Simulation summary

formula	space group	method	remark	volume [Å³/atom]	lab value
LaPd	P2<sub>1</sub>/m, #11	optB88-vdW	-	26.2	-
Ti<sub>4</sub>SiC<sub>2</sub>	Cmcm, #63	HSE06 hybrid DFT	-	12.5	-
VAs<sub>4</sub>	C2/c, #15	GGA-PBEsol	-	18.8	-
Co<sub>2</sub>Ni<sub>2</sub>CuRu<sub>2</sub>	Pm, #6	SevenNet-0 (machine-learned potential)	-	11.9	-
antimony oxysulfide	P4/nmm, #129	rev-vdW-DF2	-	20.0	Sb2OS2 (P-1): volume 22.01 Å³/atom (diffraction)
Mg<sub>4</sub>CeNdSi<sub>4</sub>	I4/mmm, #139	SevenNet-0 (machine-learned potential)	-	20.9	-
Ba<sub>2</sub>CuO<sub>2</sub>IBr	I4mm, #107	GGA-PBEsol	doubtful: it relaxed to a cell whose proportions differ from the given one's by over 8%	23.0	-
W<sub>3</sub>Ta<sub>2</sub>MoAl<sub>2</sub>	Pm, #6	GGA-PBEsol	-	15.7	-
SrCa<sub>3</sub>Se<sub>4</sub>	Imma, #74	HSE06 hybrid DFT	-	27.5	-
Cd<sub>2</sub>BiSbO<sub>6</sub>	R3, #146	HSE06 hybrid DFT	-	13.7	-
KCN<sub>5</sub>O<sub>2</sub>	Cc, #9	SevenNet-l3i5 (machine-learned potential)	-	15.0	-
Zn<sub>2</sub>Cd<sub>3</sub>SeTe<sub>4</sub>	P1, #1	Stillinger-Weber (force field)	-	30.3	-
In<sub>2</sub>Ga<sub>2</sub>Te<sub>3</sub>S<sub>3</sub>	Cm, #8	BEEF-vdW	-	29.7	-
Ag2ZnSnS4	I-42m	vdW-DF-cx	-	23.0	-
Mg<sub>2</sub>Cd<sub>2</sub>ZnS<sub>5</sub>	Imm2, #44	r2SCAN meta-GGA	-	23.0	-
V<sub>6</sub>Ga<sub>2</sub>CN	C2/m, #12	SevenNet-l3i5 (machine-learned potential)	-	12.1	-
HfZrAsP	P-3m1	MACE-MPA-0 (machine-learned potential)	-	19.2	-
Fe2Bi3SbF16	Cm	GGA-PBEsol	-	14.4	-
ScLiHfSe<sub>4</sub>	Imma, #74	HSE06 hybrid DFT	-	24.1	-
Ag<sub>2</sub>Cu<sub>3</sub>	P4/nmm, #129	EAM (force field)	doubtful: it relaxed to a cell whose proportions differ from the given one's by over 8%	13.9	-
CdMg2ZnTe4	Pmm2	GGA-PBEsol	-	32.2	-
Mg<sub>4</sub>BC	P3m1, #156	PET-OMat-S (machine-learned potential)	-	14.9	-
La<sub>2</sub>PdN<sub>2</sub>	I4/mmm, #139	r2SCAN meta-GGA	-	17.9	-
Mg<sub>2</sub>NiBr<sub>6</sub>	C2/m, #12	r²SCAN+D3(BJ)	-	25.5	-
AgSnCl<sub>3</sub>	R-3, #148	PET-OMat-S (machine-learned potential)	-	28.5	-
ZrMn<sub>6</sub>Ge<sub>6</sub>	P6/mmm, #191	GGA-PBEsol	-	13.6	volume 14.27 Å³/atom (diffraction)
La2Cu2O5	Pbam	GGA-PBEsol	-	12.0	volume 12.52 Å³/atom (296 K, diffraction)
Gd3GaO	Pm-3m	GGA-PBEsol	-	20.8	-
V<sub>8</sub>Mo	I4/mmm, #139	SevenNet-0 (machine-learned potential)	-	13.7	-
BaAuNiF6	C2	HSE06 hybrid DFT	-	17.2	-
WPd2	Immm	PET-OMat-S (machine-learned potential)	-	15.2	-
lanthanum diarsenide	P2<sub>1</sub>/c, #14	r2SCAN meta-GGA	-	25.5	LaAs2 (Cc): volume 24.90 Å³/atom (295 K, diffraction)